Simulation summary

According to HSE06, RaSrB2O5 in P4/nbm has a calculated least direct gap of 6.48 eV.
According to r²SCAN+U, CrMoO3 in R-3 has a calculated least direct gap of 3.00 eV.
Measurements on LiCl (Fm-3m) find a band gap of 9.4 eV. According to HSE06, wurtzite LiCl has a calculated least direct gap of 7.36 eV.
At the HSE06 level, CsSrP in P4/nmm shows a calculated least direct gap of 2.05 eV.
According to HSE06, calcite-type AlBO₃ has a calculated least direct gap of 8.05 eV.
At the HSE06 level, tetragonal AlOF in I4/mmm, No. 139 shows a calculated least direct gap of 8.33 eV.
At the HSE06 level, tetragonal BaLaO₄B in P-42₁m, No. 113 shows a calculated least direct gap of 4.35 eV.
At the HSE06 level, tetragonal SrCsAs in P4/nmm, No. 129 shows a calculated least direct gap of 1.80 eV.
According to HSE06, trigonal CaBaSiO₄ in P3m1, No. 156 has a calculated least direct gap of 6.09 eV.
At the HSE06 level, tetragonal Ca₉Sb₂As₄O₂ in I4/m, No. 87 shows a calculated least direct gap of 1.92 eV.
According to HSE06, hexagonal ZnCaOSe in P6₃mc, No. 186 has a calculated least direct gap of 3.24 eV.
At the HSE06 level, trigonal Mo₂Ag₆O₇IF₃ in P3m1, No. 156 shows a calculated least direct gap of 3.45 eV.